{"compound": "Mg2Cu3O5", "space_group": "I-4m2, #119", "method": "PBEsol", "net magnetic moment [μB/atom]": 0.1}
{"compound": "B2 LuAu", "space_group": "Pm-3m, #221", "system": "+2% biaxial strain in the (001) plane", "method": "LAK", "volume [Å³/atom]": 23, "expt.": "unstrained LuAu (Pm-3m): volume 21.35 Å³/atom (diffraction)"}
{"compound": "ordered ZnTe0.25S0.25Se0.5", "space_group": "P3m1, #156", "system": "+2% biaxial strain in the (0001) plane, other dimensions held", "method": "LDA", "hole mass (harmonic mean over directions) [m_e]": 0.246, "energy relative to the unstrained cell [meV/atom]": 7.532, "mean in-plane stress, positive in tension [GPa]": 2.982}
{"compound": "HfSnO4", "space_group": "Cmmm, #65", "method": "AM05", "calculated band gap [eV]": 2.2}
{"compound": "ordered Cd0.25Zn0.75S", "space_group": "P3m1, #156", "method": "PBEsol", "lowest optical phonon at the zone centre (negative if imaginary) [cm⁻¹]": 41.34}
{"compound": "TaZrCN", "space_group": "P4/mmm, #123", "system": "on the lattice of TaNbCN", "method": "revPBE", "calculated band gap [eV]": 0.0}
{"compound": "Zn2Cr2Nb2O9", "space_group": "P1, #1", "method": "PBE+U", "calculated gap between filled and empty bands at the mesh's k-points, which can be wider than the band gap (0 if under 0.1 eV) [eV]": 0.52}
{"compound": "ordered CdS0.8Se0.2", "space_group": "R3m, #160", "system": "-1.6% biaxial strain in the (10-10) plane", "method": "PBEsol", "remark": "doubtful: the differences between the cells may be largely numerical noise or rounding", "mean electron effective mass [m_e]": 0.10}
{"compound": "B5AlP4As2", "space_group": "Cm, #8", "method": "GFN1-xTB (tight binding)", "remark": "without LO-TO splitting", "highest zone-center phonon frequency [cm-1]": 725}
{"compound": "HfVCN", "space_group": "P3m1, #156", "method": "PBEsol", "volume [Å³/atom]": 10}
{"compound": "HfSn3S7Se", "space_group": "Pm, #6", "method": "PBE+D3(BJ)", "shortest distance from S to its first shell of neighbours [Å]": 2.503, "longest distance from S to its first shell of neighbours [Å]": 2.692}
{"compound": "La4Mn3FeSi4", "space_group": "Pmm2", "system": "-3% biaxial strain in the (001) plane", "method": "LAK", "remark": "doubtful", "density of states within about 0.4 eV of the Fermi level [states/eV per atom]": 0.561, "spin polarisation near the Fermi level [%]": -34.49, "largest spin moment on one atom [μB]": 2.957}
{"compound": "gray antimony (Sb)", "system": "at 3 GPa", "method": "PBEsol", "remark": "doubtful: the k-mesh, or the interpolation on it, may be too coarse", "density of states within about 0.2 eV of the Fermi level [states/eV per atom]": 0.113}
{"compound": "Ba2AsTaO6", "space_group": "Pmm2, #25", "method": "MACE-MPA-0 (machine-learned potential)", "lowest optical phonon at the zone centre (negative if imaginary) [cm⁻¹]": -339.1}
{"compound": "TiNbO4", "space_group": "Pca21, #29", "method": "r2SCAN", "remark": "doubtful", "density of states within about 0.4 eV of the Fermi level [states/eV per atom]": 0.393, "spin polarisation near the Fermi level [%]": 76.98}
{"compound": "klockmannite copper(II) selenide", "system": "-2% uniaxial strain along [0001]", "method": "PBE+D4", "density of states within about 0.4 eV of the Fermi level [states/eV per atom]": 0.350}